{"compound": "FeSi-type osmium monosilicide", "space_group": "P213", "method": "HSE", "theoretical minimum direct energy gap [eV]": 1.20, "observed": "band gap 0.34 eV (direct)"}
{"compound": "ordered Cs0.5Na0.5Cu3S2", "space_group": "P1", "method": "r2SCANh", "theoretical minimum direct energy gap [eV]": 1.47, "theoretical density [g/cm3]": 5.08}
{"compound": "Li6BeON2", "space_group": "R-3m", "method": "HSE", "theoretical minimum direct energy gap [eV]": 3.82, "theoretical density [g/cm3]": 1.78}
{"compound": "Zn2Al2TaN5", "space_group": "Cc", "method": "HSE", "theoretical minimum direct energy gap [eV]": 4.35}
{"compound": "cesium niobium sulfide (CsNbS3)", "space_group": "P63mc", "method": "HSE", "theoretical minimum direct energy gap [eV]": 1.14}
{"compound": "LaLuCl6", "space_group": "P312", "method": "r2SCAN0", "theoretical minimum direct energy gap [eV]": 7.53, "theoretical density [g/cm3]": 3.12, "energy relative to the most stable decomposition products [meV/atom]": 71}
{"compound": "Bi2TeSe2", "space_group": "P3m1", "method": "HSE", "theoretical minimum direct energy gap [eV]": 0.94, "observed": "Bi2TeSe2 (alloy, R-3m): band gap 0.25 eV (ARPES at 10-80 K)"}
{"compound": "Cd4Ga3Al5S16", "space_group": "R-3m", "method": "r2SCANh", "theoretical minimum direct energy gap [eV]": 2.97, "theoretical density [g/cm3]": 3.94, "energy relative to the most stable decomposition products [meV/atom]": 64}